DFT results

In experiments on RuO2 (P42/mnm), the volume is 10.46 Å³/atom (diffraction). rutile ruthenium oxide was studied in PBEsol, where its V/N equals 10 Å³ per atom.